[MACE-MPA-0 (machine-learned potential)] Hf3TiC4 in No. 65: lowest optical-branch frequency at the BZ center (negative for an imaginary mode) = 127.6 1/cm
[SCAN+rVV10] α-As2Te3 in No. 12, [001] axis strained by -4.5%, remaining dimensions unchanged: E_strain = 9.503 meV atom⁻¹, σ (uniaxial, tension positive) = -2.396 GPa
[LDA] LiTiPtAl in F-43m, on the lattice of LiTiPtGa: calculated lowest direct bandgap = 1.448 eV
[HSE06] VPdSb in No. 216, 2.5 GPa: magnetic moment = 0.7 Bohr magnetons per atom
[PBEsol] Ga2B2AsPSb2 in No. 5: calculated band gap = 0.2 eV
[TASK] Tl2PdHgCl6 in No. 12: calculated lowest direct bandgap = 1.905 eV
[PBEsol] Cs3OI in Pm-3m (remark: doubtful): calculated band gap = 0.4 eV
[PBEsol] TiCoBi in No. 216: bulk modulus K = 138 GPa
[r2SCAN] KLaPbF6 in P3: formation energy per atom = -3.5 eV/atom
[PBEsol] InN in No. 216, +0.8% (001) biaxial strain (remark: without LO-TO splitting): highest optical phonon frequency at Γ = 451 1/cm [experiment: InN (F-43m): highest zone-centre phonon 457 cm⁻¹ (film, Raman scattering)]
[LDA] NbIr5Al4 in No. 123: calculated band gap = 0.0 eV
[r2SCANh] CsZnAs in No. 194: atomic volume = 31 Å^3/atom
[LDA] hexagonal Pd2Ge in P-62m, +5.4% shear strain between [0001] and [11-20]: calculated band gap = 0.0 eV
[MN15] AlB4N5 in No. 44: calculated band gap = 6.4 eV
[SOGGA] Cd3Zn5O8 in No. 156: calculated band gap = 0.0 eV
[PBEsol] NbZnIn2 in P4/mmm: formation energy per atom = 0.1 eV/atom
[r2SCANh] Sc2O3 in C2/m: atomic volume = 12 Å^3/atom [experiment: Sc2O3 (Ia-3): volume 11.96 Å³/atom (diffraction)]
[r2SCAN] BaPdInSn2 in I4mm: basal-plane resistivity due to electron-phonon scattering at 300 K = 24.86 μΩ-cm, ρc (phonon-limited, 300 K) = 21.83 μΩ-cm, λe-ph = 0.331, 300 K electron mean free path = 11.35 nm
[r2SCAN] Lu2Sn in No. 194: theoretical density = 10.22 g/cm^3, mean nearest-neighbour (NN) spacing = 3.085 Å, lattice parameter along the a axis = 5.234 Å, length of lattice vector c = 6.421 Å, mean distance between the tin site and the 11 closest atoms = 3.274 Å
[HSE06] Rh3CuAl4 in No. 123: N(E) within ~0.2 eV of EF = 0.171 states/eV per atom
[r2SCAN+SOC] Ca3Ag2Si in No. 123: N(E) within ~0.2 eV of EF = 0.457 states/eV per atom
[r2SCAN] CdIn2GeAs4 in No. 121: bulk modulus K = 59 GPa
[PBEsol] Sc2Ru3Ni in No. 166 (remark: without LO-TO splitting): highest optical phonon frequency at Γ = 321 1/cm
[r2SCAN] Rb2SnBrI3 in No. 71 (remark: without LO-TO splitting): highest optical phonon frequency at Γ = 97 1/cm